orthorhombic PtNiSi2 (space group Pmn21) was studied in SevenNet-0 (machine-learned potential), where its V/N equals 13.8 Å³/atom.
Within HSEsol, rhombohedral GeO2 (space group R32) is found to have a calculated band gap E_g of 4.99 eV. Experimentally, GeO2 (rutile, P42/mnm) has a band gap of 4.68 eV (10 K, optical absorption).
Within PET-MAD-S 1.6 (machine-learned potential), ZrNF (space group F-43m) is found to have a Voigt–Reuss–Hill shear modulus of 59.86 GPa, a Young's modulus E in the Hill approximation of 164.4 GPa, a second-order elastic constant C11 of 433.3 GPa, a second-order elastic constant C12 of 106.5 GPa, a second-order elastic constant C44 of 25.79 GPa and a Poisson's ratio (Voigt–Reuss–Hill average) of 0.373.
tetragonal SiS2 (space group I-42d) was studied in SevenNet-l3i5 (machine-learned potential), where its V/N equals 23.3 Å³/atom. As measured, it has a volume of 21.34 Å³/atom (diffraction).
Within PBEsol, cubic Li2InSn (space group Fm-3m) (in the unit cell of Li2InPb) (remark: without LO-TO splitting) is found to have a top zone-centre optical mode of 275 cm⁻¹.
Within PBEsol, monoclinic Fe7Co (space group P2/m) (ε = -3% along [010], all other strain components zero) is found to have a magnetic moment per atom of 2.14 μ_B/atom.
Within rev-vdW-DF2, NbMo3S7Se (space group P3m1) (+1% biaxial strain in the (0001) plane) (remark: doubtful) is found to have a density of states within about 0.4 eV of the Fermi energy of 0.192 states/eV per atom.
Within r²SCAN, sederholmite (NiSe) (at 5 GPa) is found to have a volumetric strain of -3.610 %.
trigonal Y2Sc3AlN6 (space group P3m1) (+1.5% equibiaxial strain in (0001), other strain components zero) was studied in PET-OMat-S (machine-learned potential), where its strain energy E_s equals 7.608 meV/atom and its average in-plane stress (tensile positive) equals 6.522 GPa.
Within PBE, MoSi2-type Hf2Cu (space group I4/mmm) (+2.4% uniaxial strain along [001]) is found to have a calculated band gap E_g of 0.00 eV.
Within HSE06, rhombohedral MgCr4Se8 (space group R3m) is found to have a highest spin moment of any atom of 3.237 Bohr magnetons.
Within r²SCAN, ErCuSn (space group F-43m) (on the lattice of ErAuSn) is found to have a density of states within about 0.2 eV of the Fermi energy of 2.523 states/eV per atom, a mean magnitude of the group velocity on the Fermi surface of 0.473 10⁵ m/s, a spin polarization around the Fermi energy of -94.50 % and a highest spin moment of any atom of 2.798 Bohr magnetons.
GeSi7 (space group Pmm2) was studied in GFN1-xTB (tight binding) (remark: without LO-TO splitting), where its top zone-centre optical mode equals 441 cm⁻¹.
Within LDA, TaNb5N6 (space group P-62m) is found to have a density of states within about 0.4 eV of the Fermi energy of 0.207 states/eV per atom.
tetragonal LaBiGa2O6 (space group P4/mmm) (at 5 GPa) was studied in PBE, where its V/N equals 11.6 Å³/atom.
Within PBE+rVV10L, hexagonal MoN (space group P63/mmc) (+2% equibiaxial strain in (0001)) is found to have a DOS(E_F) of 0.419 states/eV per atom, a strain energy E_s of 17.07 meV/atom and an average in-plane stress (tensile positive) of 13.06 GPa.
Within PET-MAD-S 1.6 (machine-learned potential), hexagonal SnGe3 (space group P63mc) is found to have a V/N of 26.1 Å³/atom.
rhombohedral Al4Hf2C5 (space group R-3m) was studied in PBEsol, where its lattice constant a equals 3.311 Å, its c-axis lattice parameter equals 40.68 Å, its ρ equals 6.773 g/cc and its mean NN distance equals 2.076 Å.
Within PBE, La2Co3AuSi4 (space group P-4m2) is found to have a calculated band gap E_g of 0.00 eV.
Within r²SCAN+rVV10, CdI2-type FeI2 is found to have a density of states within about 0.2 eV of the Fermi energy of 0.887 states/eV per atom, a mean magnitude of the group velocity on the Fermi surface of 1.407 10⁵ m/s, a spin polarization around the Fermi energy of -100 % and a highest spin moment of any atom of 3.505 Bohr magnetons. When it is measured, the ordered moment is 3.7 μB (for Fe).
Zn2AsBr (space group R3m) was studied in r²SCAN, where its wavenumber of the lowest-lying optical phonon at the Brillouin zone centre (negative if imaginary) equals 42.75 cm⁻¹.
cubic Nb4Co7Ge6 (space group Im-3m) was studied in PBE, where its magnetic moment per atom equals 0.27 μ_B/atom.
Within r²SCAN, monoclinic Cd3ZnSe4 (space group P21) is found to have a hole effective mass m_h* harmonically averaged over directions of 0.279 mₑ.
Within LAK, monoclinic Sc5In2GaN8 (space group Cm) (under uniaxial strain of +1.5% in the [100] direction) is found to have a hole effective mass m_h* harmonically averaged over directions of 0.773 mₑ.
Ti3AuC (space group Pm-3m) was studied in MACE-MPA-0 (machine-learned potential), where its V/N equals 14.3 Å³/atom.
Within PBEsol, In2TeS (space group R-3m) is found to have a lattice constant a of 4.168 Å, a c-axis lattice parameter of 20.05 Å, a ρ of 6.430 g/cc, a mean NN distance of 2.882 Å, a minimum distance from In to its nearest neighbors of 2.830 Å and a longest In–X distance (X = first-shell neighbor) of 3.036 Å.
HfNbCr2Al2C2 (space group P3m1) was studied in SevenNet-l3i5 (machine-learned potential), where its wavenumber of the lowest-lying optical phonon at the Brillouin zone centre (negative if imaginary) equals 59.87 cm⁻¹.
Within SevenNet-0 (machine-learned potential), rhombohedral LaBiFe2O6 (space group R3) is found to have a Voigt–Reuss–Hill shear modulus of 52.78 GPa, a Young's modulus E in the Hill approximation of 134.4 GPa, a second-order elastic constant C11 of 199.3 GPa, a second-order elastic constant C12 of 92.33 GPa, a second-order elastic constant C13 of 51.08 GPa and a second-order elastic constant C33 of 133.7 GPa.
Within PBEsol, Ga-I (under uniaxial strain of +1.6% in the [010] direction) is found to have a calculated band gap E_g of 0.00 eV. In the lab, unstrained Ga (Cmce) shows a band gap of 0 eV (a metal, no gap).
Within rSCAN, hexagonal MoReTe4 (space group P-6m2) is found to have a density of states within about 0.2 eV of the Fermi energy of 0.606 states/eV per atom.
A15 Ta3Si (space group Pm-3n) was studied in PBEsol, where its ρ equals 14.49 g/cc, its mean NN distance equals 2.614 Å, its lattice constant a equals 5.077 Å and its average distance from the Ta site to its 14 nearest neighbors equals 2.950 Å. As measured, Ta3Si (PTi3 type, P42/n) has a density of 14.11 g/cm³.
rhombohedral Al2S3 (space group R-3c) was studied in PBEsol (remark: without LO-TO splitting), where its top zone-centre optical mode equals 411 cm⁻¹.